Task: estimate the an estimate of Ce³⁺'s light (r²SCAN+U ΔSCF and a learned potential's force constants, scaled to measurement) result for barium calcium chloride (BaCaCl₄) (P2/c, No. 13).
Answer: estimated Ce³⁺ 5d→4f emission energy 3.58 eV